Benchmark for marcasite-type RuP2 (Pnnm)

Density
- calculated, r2SCAN+rVV10: 6.23 g/cm³
- calculated, PBEsol: 6.318 g/cm³
- calculated, HSEsol: 6.43 g/cm³
- calculated, r2SCAN: 6.19 g/cm³
- calculated, PBE: 6.133 g/cm³
- calculated, HSE06: 6.32 g/cm³
- experiment: 6.256 g/cm³ (loellingite, 298 K)

Volume
- calculated, PBE: 14.71 Å³/atom
- calculated, PBEsol: 14.28 Å³/atom
- calculated, revPBE+D3: 14.01 Å³/atom
- calculated, r2SCAN0: 14.21 Å³/atom
- calculated, revTPSS: 14.33 Å³/atom
- calculated, r2SCAN: 14.58 Å³/atom
- calculated, OFR2: 14.49 Å³/atom
- calculated, rVV10: 15.2 Å³/atom
- calculated, LDA: 14.08 Å³/atom
- calculated, HSEsol: 14.03 Å³/atom
- calculated, PET-OMAD-S (machine-learned potential): 14.28 Å³/atom
- calculated, vdW-DF-cx: 14.43 Å³/atom
- calculated, RPBE: 14.88 Å³/atom
- calculated, HSE06: 14.27 Å³/atom
- experiment: 14.42 Å³/atom (diffraction)

Band gap
- calculated, r2SCAN with its own U and V, on the r2SCAN structure: 0.52 eV
- calculated, PBEsol+DMFT: 0.47 eV
- calculated, vdW-DF2: 0.47 eV
- calculated, r2SCAN-L: 0.54 eV
- calculated, HSE06: 1.06 eV
- calculated, r2SCAN+D3: 0.62 eV
- calculated, r2SCAN: 0.62 eV
- calculated, optB86b-vdW: 0.49 eV
- calculated, HSE06, on the r2SCAN structure: 1.06 eV
- calculated, PBE0: 1.69 eV
- calculated, QSGW with the vertex, on the r2SCAN structure: 0.87 eV
- calculated, PBE0, on the r2SCAN structure: 1.70 eV
- calculated, PBE: 0.49 eV
- calculated, mBJ: 0.66 eV
- experiment: 1.0 eV (optical gap, 298 K, approximate, sintered sample, diffuse reflectance)